Computed values

formula	space group	system	experiment	functional	remark	mean atomic volume [A^3/atom]
Ta₃AlC₂ MAX phase	-	+1.5% strain applied along the [11̄00] axis	unstrained Ta3AlC2 (P63/mmc): volume 13.18 Å³/atom (293 K, diffraction)	PET-OMAD-S (machine-learned potential)	-	13.2
Ba3Mg5Ge4	P-43m	-	-	DFT-r2SCAN	-	30.0
Ba₄As₂HBr	R3̄m, #166	-	-	DFT-HSE06	-	35.9
AgBiOTe	P4/nmm, #129	-	-	SevenNet-l3i5 (machine-learned potential)	-	21.8
YHSe₂	P2₁/m, #11	-	-	DFT (LDA)	-	22.3
Y₂ZnAl₃	P3m1, #156	-	-	r2SCAN+SOC	-	20.8
ScCoFeGe₂	F222, #22	-	-	DFT-r2SCAN	doubtful: a missing or small moment may come from starting with too little spin, or none	14.7
BaPbC₄N₄S₄	C2, #5	-	-	SevenNet-l3i5 (machine-learned potential)	-	21.7
HfSnS₃Te	P3m1, #156	-	-	rVV10	-	25.7
Cu₃As	Pm3̄m, #221	-	Cu3As (P-3c1): volume 13.48 Å³/atom (diffraction)	SOGGA11	-	25.2
AcCuF6	C2/m	-	-	SevenNet-0 (machine-learned potential)	-	12.9
L21 FeCo₂Ge	-	+0.8% strain applied along the [111] axis	-	DFT-HSE06	-	11.7